Simulation summary

compound	symmetry	system	functional	cell volume per atom [Å³ per atom]	experimental value
Hf2ZrTi3Ge2Si	Amm2	-	MACE-MPA-0 (machine-learned potential)	17.6	-
C₂H₇N₃O₂	P-1	under an applied pressure of 4 GPa	r2SCAN+D4	6.8	C2H7N3O2 (P-1) at ambient pressure: volume 7.98 Å³/atom (293 K, diffraction)
Zr₃TiO₈	P-43m	-	hybrid DFT (HSE06)	10.8	-
C₄H₁₂Cl₂PtS₂	P2₁/c	-	rVV10	11.4	-
Ru₈GaGe₂	Immm	-	PET-OMat-S (machine-learned potential)	14.3	-
CdMnSi	P4/nmm	-	r2SCAN+rVV10	15.8	-
ZrSiC₂	R3m	-	r2SCAN+rVV10	14.0	-
C2H6Cl2STe	P21	-	HSE06+D3	15.6	-
Pt₁₂FeNi₂	I4/m	-	DFT-PBEsol	14.3	-
Hf₃Ru₄Sb	R-3m	-	DFT (r2SCAN)	16.6	-
Ba₄Zr₃O₁₀	I4/mmm	-	DFT-PBEsol	15.5	-
C49 ZrSi₂	-	(010)-plane biaxial strain: +1%	PET-MAD-S 1.6 (machine-learned potential)	17.0	unstrained ZrSi2 (Cmcm): volume 16.71 Å³/atom (diffraction)